Compound; Symmetry; Case; Functional; Remark; Volume [A^3/atom]; measured
Ti2Si3C5; P3m1; -0.5% uniaxial strain along [0001]; PET-OMat-S (machine-learned potential); -; 12; -
ZrPt3Se8; P2/m; +0.8% biaxial strain in the (001) plane; vdW-DF; doubtful: it relaxed to a cell whose proportions differ from the given one's by over 8%; 26; -
CoRuGeSi; No. 99; -1% biaxial strain parallel to (110); MACE-MPA-0 (machine-learned potential); -; 13; -
Rb4TiPtBr12; No. 164; -1.6% biaxial strain parallel to (0001); PBEsol; -; 31; -
ZrPtGe; No. 216; -; PET-OMat-S+D3(BJ) (machine-learned potential); -; 19; ZrPtGe (Pnma): volume 16.91 Å³/atom (295 K, diffraction)
Sc4Ir7Co; No. 12; -; PBEsol; -; 16; -
AuTe2I; No. 51; -2.4% strain applied along the [010] axis; r²SCAN; -; 32; unstrained AuTe2I (Pmma): volume 30.24 Å³/atom (diffraction)
ZrTiSn2Se8; No. 10; -; PBE+D3(BJ); -; 24; -
β-cristobalite SiO2; No. 227; +1.2% strain applied along the [001] axis; r²SCAN; -; 17; unstrained SiO2 (Fd-3m): volume 15.04 Å³/atom (diffraction)
CuAlF4; No. 65; pressure: 1 GPa; PBE+D3(BJ); -; 12; -
CsNaF2; P4/mmm; -; PBE; -; 23; -
LaNiCdSi; No. 65; -; SevenNet-0 (machine-learned potential); -; 21; -
HfZrNbN3; No. 156; +0.5% biaxial strain parallel to (0001); PBE; -; 12; -
perovskite MgGeO3; -; -3% strain applied along the [001] axis; rigid-ion Morse (force field); -; 9; unstrained MgGeO3 (C2/c): volume 10.88 Å³/atom (293 K, diffraction)
W4SSe6Te; No. 8; -1.5% biaxial strain parallel to (100); PET-OMat-S+D3(BJ) (machine-learned potential); -; 20; -
SnSi3C2Ge2; No. 8; -1% biaxial strain parallel to (010); PET-OMAD-S (machine-learned potential); -; 16; -
RuIr; No. 123; -; PBE; -; 14; -
AlB3N4; No. 44; -; GFN1-xTB (tight binding); doubtful: it relaxed to a cell whose proportions differ from the given one's by over 8%; 12; -
ScB3N4; Pmm2; -; rev-vdW-DF2; -; 11; -
Li2FeNiO4; No. 119; +1.6% biaxial strain parallel to (110); PBEsol; -; 8; -
HfTi3Si4; No. 31; Pmn21 site ordering, fraction of unlike pairs = 20%; PBE; -; 15; -
TiO2; No. 227; -1.2% biaxial strain parallel to (001); Buckingham (force field); -; 25; unstrained TiO2 (P42/mnm): volume 10.38 Å³/atom (diffraction)
HfO2; P42/nmc; at 20 GPa; PBE; -; 10; HfO2 (P21/c) at ambient pressure: volume 11.53 Å³/atom (diffraction)
Ru; Fm-3m; -; r²SCAN; -; 14; Ru (P63/mmc): volume 13.57 Å³/atom (diffraction)
Gd3OSF5; No. 6; -; PBE+U; -; 15; -
ZnSnO3; No. 12; -; rigid-ion Morse (force field); -; 12; -
Hg2AuBi; No. 216; pressure: 3 GPa; PBE; -; 24; -
Ta2Nb3C2N3; No. 38; -; PBE; -; 11; -
SnPI; No. 8; -; PBEsol; -; 30; -
zinc-blende SiSn; -; -; MACE-MPA-0 (machine-learned potential); -; 27; -
Gd2MnIn2Ga6; No. 123; -; PBE+U; -; 21; -
InGaSe3; No. 155; -; r²SCAN; -; 24; -